cubic BaFeO3, ferromagnetic
functional: r2SCAN
volume: 12.2 Å³ per atom
observed: BaFeO3 (R3m): volume 13.08 Å³/atom (293 K, diffraction)

CGe3 [P3m1, #156]
functional: MACE-MPA-0 (machine-learned potential)
bulk modulus: 105 GPa

Ge2Si [Pm, #6]
functional: PBE
theoretical smallest direct gap: 0.633 eV

Cd2SeTe [P3m1, #156]
functional: GW (G0W0@PBEsol)
theoretical smallest direct gap: 0.800 eV

HfZr2O6 [I4/mmm]
functional: revPBE
theoretical smallest direct gap: 3.710 eV

F3I [Cmc2_1, #36], sheared by +3% between the [001] and [010] axes
functional: rev-vdW-DF2
hole mass (harmonic mean over directions): 1.436 m_e
energy relative to the unstrained cell: 0.438 meV/atom
shear stress: 0.272 GPa

brookite O2Ti [Pbca, #61], under biaxial strain of -1.5% in the (100) plane
functional: rigid-ion Morse (force field)
remark: without LO-TO splitting
highest zone-center phonon: 893 cm⁻¹
observed: unstrained O2Ti (rutile, P42/mnm): highest zone-centre phonon 826 cm⁻¹ (B2g, highest Raman-active mode)

MoS3TeV [P3m1, #156], under biaxial strain of +1.2% in the (0001) plane
functional: PBE+D3(BJ)
remark: doubtful: the average over energy may be far from the value at the Fermi level itself, and can even change the other way
density of states within about 0.2 eV of the Fermi level: 0.400 states/eV per atom
spin polarisation near the Fermi level: -56.12 %

AlCo4InRu2 [R-3m, #166]
functional: SCAN
density of states within about 0.2 eV of the Fermi level: 0.358 states/eV per atom
spin polarisation near the Fermi level: 11.05 %
largest spin moment on one atom: 1.747 μB

CrF2 [P42/mnm]
functional: PBE
remark: not the ground state
density of states within about 0.2 eV of the Fermi level: 0.455 states/eV per atom
largest spin moment on one atom: 3.647 μB
observed: CrF2 (distorted rutile, P21/c): ordered moment 3.96 μB (for Cr)

Mg2Cu3O5 [R3m]
functional: PBEsol
volume: 11.4 Å³ per atom

MoO6Sr2Zn [Fm-3m, #225]
functional: PBE0@PBE
theoretical smallest direct gap: 4.880 eV

cubic Laves phase Mn2Zr, alternating spin-up and spin-down (001) planes
functional: LDA
magnetic moment: 0.00 μB per atom

AgSeTe2 [I4/mmm, #139], -4.5% uniaxial strain parallel to [001]
functional: SCAN
mean Fermi velocity: 7.362 10⁵ m/s
uniaxial stress, positive in tension: -3.768 GPa

AgAu2N [P4/mmm, #123]
functional: HSE06+D3(BJ)
theoretical smallest direct gap: 1.102 eV

zinc-blende GaP [F-43m], -1% uniaxial strain along [110]
functional: PBE+D3
theoretical smallest direct gap: 1.721 eV
observed: unstrained GaP (F-43m): smallest direct gap 2.78 eV (E0 end point of the alloy series)